Calculations on RbLa₂CuS₄ [Cmcm] with r2SCAN meta-GGA yield a compression modulus of 49 GPa.
With r2SCAN meta-GGA, we obtain for HfZr4C5 [R-3m] a compression modulus of 233 GPa.
With r²SCAN+rVV10, we obtain for SrReN₃ [P2₁/c] a compression modulus of 56 GPa.
Calculations on NbAs [I41md] with r2SCAN meta-GGA yield a compression modulus of 172 GPa. In experiments on it, the bulk modulus is 179.6 GPa (tetragonal, powder, 300 K, high-pressure XRD).
With r2SCAN meta-GGA, we obtain for CoPd₂Te₂ [Ibam] a compression modulus of 99 GPa.
With r2SCAN meta-GGA, we obtain for Sc₂Mg₃Ag₃ [P4/mmm] a compression modulus of 65 GPa.
With DFT (PBEsol), we obtain for ScV₂Al₄ [I4/mmm] a compression modulus of 124 GPa.
Calculations on SmCoSi [P4/nmm] with r2SCAN meta-GGA yield a compression modulus of 80 GPa.
With r2SCAN meta-GGA, we obtain for CrTi₃S₆ [R3̄] a compression modulus of 65 GPa.
Calculations on Cu₂ZrTe₃ [C2/m] with DFT (PBEsol) yield a compression modulus of 48 GPa.
Calculations on BiAlTeO₆ [P312] with r²SCAN+rVV10 yield a compression modulus of 159 GPa.
Calculations on Y₅Hg₄Tl [P4/mmm] with r2SCAN meta-GGA yield a compression modulus of 71 GPa.